Computed values

compound	space group	case	measured	theory	remark	calculated band gap Eg [eV]
Cd3ZnSe4	P3m1	(11-20) surface, 8.4 Å film	-	HSE06@PBE	-	2.50
V2AlC MAX phase	P63/mmc	-	band gap 0 eV (MAX phase, a metal, no gap)	PBE	-	0.00
cotunnite-type CaH2	Pnma	(100) surface, 5.9 Å film	-	HSE06@PBE	-	4.42
ZnSnSb2(110) surface	I-42d	t_film = 6.7 Å	bulk ZnSnSb2 (chalcopyrite, I-42d): band gap 0.4 eV (298 K)	HSEsol	-	0.25
hexagonal La2O3(0001) surface	P-3m1	t_film = 18.6 Å	bulk La2O3 (P-3m1): band gap 5.5 eV (optical edge)	revPBE	-	4.03
Pb2GeSi	Pmm2	-	-	r²SCAN+SOC	-	0.00
In2PBr	Pmn21	sheet, 2 layers	-	HSE06@PBE	doubtful: the k-points may have missed a band edge, or a crossing of bands	0.71
HfTiSiGeO8	I-4m2	-	-	HSEsol	-	4.21
Ge2SSe	P21/m	-	Ge2SSe (alloy, Pnma): band gap 1.28 eV (optical absorption)	rev-vdW-DF2	-	0.95
HfRuTiN3(010) surface	Imm2	t_film = 8.3 Å	-	PBEsol	doubtful: the gap is so narrow that the bands may be crossed or inverted	0.07
NaLiSe	F-43m	(110) surface, 18.4 Å film	-	HSE06@PBE	doubtful: the cells may differ in a second way, such as a distortion that only some of them made, so their differences needn't come from the stated change	3.10
CdSnCl4	C2/m	sheet, 1L nanosheet	-	HSE06@PBE	-	3.92
Hg2ZnS3	Imm2	-	-	r²SCAN	-	0.50
AlGa2B3N6(010) surface	Cm	t_film = 8.6 Å	-	HSE03	doubtful: the cells may differ in a second way, such as a distortion that only some of them made, so their differences needn't come from the stated change	3.09
Sn2Pb2Ge4SeS7	Cm	-	-	HSE06@PBE	-	1.51
CoPd3	Pm-3m	(111) surface, 4.5 Å film	-	PBE	-	0.00